Simulation summary

Crystal & Symmetry & Method & Result & lab value \\
\hline
rock-salt europium monoxide & - & r2SCAN+rVV10 & lattice constant a 5.021 Å & a = 5.144 Å (diffraction) \\
Aurivillius-phase strontium bismuth niobate & No. 36 & revPBE+D3 & lattice constant a 24.764 Å; lattice constant b 5.563 Å; lattice constant c 5.568 Å & a = 25, b = 5.506, c = 5.506 Å (diffraction, on the paper's own axes) \\
GdK3F6 & No. 14 & DFT (r2SCAN) & lattice constant a 6.335 Å; lattice constant b 6.612 Å; lattice constant c 10.871 Å; cell angle β 124.03 degrees & a = 6.376, b = 6.592 Å (single crystal, single-crystal X-ray diffraction, on the paper's own axes) \\
β-strontium cyanamide & - & rVV10 & lattice constant a 3.963 Å; lattice constant c 15.218 Å & a = 3.973, c = 15.028 Å (293 K, diffraction) \\
Ba2B6O9(OH)4 & P21 & optB86b-vdW & lattice constant a 6.820 Å; lattice constant b 8.729 Å; lattice constant c 8.437 Å; cell angle β 100.73 degrees & - \\
kosmochlor (CrNaSi2O6) & - & DFT (r2SCAN) & lattice constant a 9.589 Å; lattice constant b 8.708 Å; lattice constant c 5.278 Å; cell angle β 107.68 degrees & a = 9.572, b = 8.709, c = 5.268 Å (single crystal, single-crystal X-ray diffraction, on the paper's own axes) \\
Pd2Ga & Pnma & DFT-PBEsol & lattice constant a 5.464 Å; lattice constant b 4.048 Å; lattice constant c 7.764 Å & a = 5.493, b = 4.064, c = 7.814 Å (diffraction, on the paper's own axes) \\
cubic cesium silver bismuth bromide & - & DFT-PBE & lattice constant a 11.475 Å & a = 11.29 Å (293 K, powder X-ray diffraction) \\
iron(II) iodide & No. 164 & DFT (r2SCAN) & lattice constant a 4.069 Å; lattice constant c 7.056 Å & a = 4.04, c = 6.74 Å (CdI2 type) \\
Ca4GdO(BO3)3 & Cm & DFT (LDA) & lattice constant a 7.950 Å; lattice constant b 15.735 Å; lattice constant c 3.488 Å; cell angle β 101.18 degrees & a = 8.105, b = 16.032, c = 3.56 Å (295 K, powder XRD, on the paper's own axes) \\
MgCu2SiS4 & No. 31 & rVV10 & lattice constant a 7.613 Å; lattice constant b 6.481 Å; lattice constant c 6.243 Å & a = 7.563, b = 6.448, c = 6.179 Å (single crystal, single-crystal X-ray diffraction, on the paper's own axes) \\
potassium nonahydridorhenate & No. 189 & revPBE & lattice constant a 9.809 Å; lattice constant c 5.770 Å & a = 9.599, c = 5.549 Å (diffraction) \\